monoclinic MnVFeO4 in C2/c; PBE+U; average volume per atom 11 Å^3/atom
MnTi2O4 spinel, +3% uniaxial strain along [001]; PET-OMat-S (machine-learned potential); average volume per atom 12 Å^3/atom
orthorhombic ordered Sc0.75Al0.25N in Pmmm; r2SCAN+rVV10; average volume per atom 11 Å^3/atom
Cd2SO in P4/mmm; PET-OMat-S (machine-learned potential); average volume per atom 17 Å^3/atom
trigonal NbSSe in P-3m1; PBE+D3(BJ); average volume per atom 19 Å^3/atom
orthorhombic InAuO in Cmme; AM05 (remark: doubtful: it relaxed to a cell whose proportions differ from the given one's by over 8%); average volume per atom 19 Å^3/atom
Ga4PAsSb2 in Pm; PET-OMat-S (machine-learned potential); average volume per atom 26 Å^3/atom
trigonal ScInAl2O6 in P-3m1; DFT-PBE; average volume per atom 11 Å^3/atom
tetragonal Mn6ZnAlC2 in P4/mmm; DFT-PBEsol; average volume per atom 11 Å^3/atom
trigonal MgPb3Se2Te2 in P3m1; PET-OMat-S (machine-learned potential); average volume per atom 40 Å^3/atom
monoclinic ZrCl4 in P2/c; DFT (LDA); average volume per atom 24 Å^3/atom [measured: volume 27.82 Å³/atom (diffraction)]
Ga4Al2P5As in Pmm2, at 1 GPa; GFN1-xTB (tight binding); average volume per atom 22 Å^3/atom